vdW-DF-cx run on Pb₂BiNbO₆ (Pmm2, no. 25) (remark: doubtful: it includes the strain energy of another functional's geometry) finished: formation energy = -1.76 eV per atom
Stillinger-Weber (force field) run on WS₂ (tungsten(IV) sulfide), free-standing 2D crystal, strained +0.8% along both in-plane axes finished: lowest optical phonon at the zone centre (negative if imaginary) = 276.5 cm⁻¹
PBEsol run on SnSiO4 (I-4), +1% biaxial strain in the (110) plane, other dimensions held finished: computed smallest direct gap = 3.459 eV
PBE run on BaCa2PbS (P4/mmm) finished: density = 4.297 g/cm³, mean distance to the nearest neighbour = 2.996 Å, lattice constant a = 5.432 Å, lattice constant c = 5.982 Å, mean distance from the S site to its 6 nearest neighbours = 2.808 Å
rVV10 run on VPbAs2Cl2 (P2/m), at 0.5 GPa finished: net magnetic moment = 0.16 μB per atom
r2SCAN run on NaFeV₂O₇ (P2/c, no. 13) finished: largest spin moment on one atom = 4.090 μB
PBEsol run on rutile vanadium(IV) oxide, +3% strain along [100], no Poisson relaxation finished: mean distance to the nearest neighbour = 1.914 Å, shortest distance from V to its first shell of neighbours = 1.914 Å, longest distance from V to its first shell of neighbours = 1.956 Å
WC run on ZrSSe, free-standing 2D crystal, strained +0.8% along both in-plane axes finished: hole mass (harmonic mean over directions) = 0.197 m_e, energy relative to the unstrained cell = 1.046 meV/atom, mean in-plane stress, positive in tension = 0.686 N/m
LDA run on AuZr₂ (I4/mmm, no. 139) finished: volume = 20.1 Å³ per atom [experiment: volume = 20.52 Å³/atom (diffraction)]
MACE-MPA-0 (machine-learned potential) run on TaTiN2 (P-6), -0.75% biaxial strain in the (0001) plane finished: volume = 10.6 Å³ per atom
PBEsol run on HfGeO₄ (hafnium germanate) (P4/nbm, no. 125) finished: lowest optical phonon at the zone centre (negative if imaginary) = 124.0 cm⁻¹
PET-MAD-S 1.6 (machine-learned potential) run on InAu₂Sb₃ (Imm2, no. 44) finished: lowest optical phonon at the zone centre (negative if imaginary) = 28.77 cm⁻¹
PBE run on GeNiSi (F4̄3m, no. 216) (remark: without LO-TO splitting) finished: highest zone-center phonon frequency = 262 cm⁻¹
PBE run on Zr₂GeSiO₈ (R3m, no. 160), under 3 GPa finished: volume = 24.2 Å³ per atom
MACE-MPA-0 (machine-learned potential) run on Pt₂GeSi (P2₁/m, no. 11) finished: bulk modulus = 171 GPa
r2SCAN+rVV10 run on Cd₅Se₄Te (I4̄m2, no. 119) finished: hole mass (harmonic mean over directions) = 0.231 m_e
PBE run on rutile tin(IV) oxide, +1.5% uniaxial deformation along [001] (remark: without LO-TO splitting) finished: highest zone-center phonon frequency = 704 cm⁻¹ [experiment: unstrained SnO2 (rutile, P42/mnm): highest zone-centre phonon = 779.5 cm⁻¹ (powder, 80 K, Raman spectroscopy)]
HSE06 run on Ba₂TiSnO₆ (P4mm, no. 99) finished: computed band gap = 3.63 eV
PBEsol run on antiperovskite Fe₃RhN (Pm3̄m, no. 221), -0.5% (001) biaxial strain finished: density of states within about 0.2 eV of the Fermi level = 1.115 states/eV per atom, spin polarisation near the Fermi level = -14.00 %, largest spin moment on one atom = 2.374 μB, energy relative to the unstrained cell = 0.774 meV/atom, mean in-plane stress, positive in tension = -2.112 GPa
SevenNet-0 (machine-learned potential) run on LaYAl₂O₆ (P4/mmm, no. 123) finished: bulk modulus = 193 GPa
PBEsol run on MgCdSe2 (P3m1) (remark: doubtful) finished: mean electronic relative permittivity = 5.999, long-wavelength refractive index (mean over directions) = 2.449
GFN1-xTB (tight binding) run on SnGeSi₁₀ (Cm, no. 8), +2.4% (001) biaxial strain finished: computed band gap = 0.29 eV
optB88-vdW run on AlSb (aluminium antimonide) (F4̄3m, no. 216) finished: Poisson's ratio (Hill average) = 0.241, Vickers hardness (empirical estimate) = 4.570 GPa, longitudinal speed of sound in a polycrystal = 4.671 km/s, transverse speed of sound in a polycrystal = 2.727 km/s, elastic Debye temperature = 288.7 K [experiment: Poisson's ratio = 0.26 (polycrystal, 298 K), Knoop hardness = 4 GPa, longitudinal speed of sound = 4.91 km/s, transverse speed of sound = 2.84 km/s, Debye temperature = 292 K (zincblende, 300 K)]
PBE run on La3Co4Pt2Ge6 (P4mm) finished: lattice constant a = 4.249 Å, lattice constant c = 30.06 Å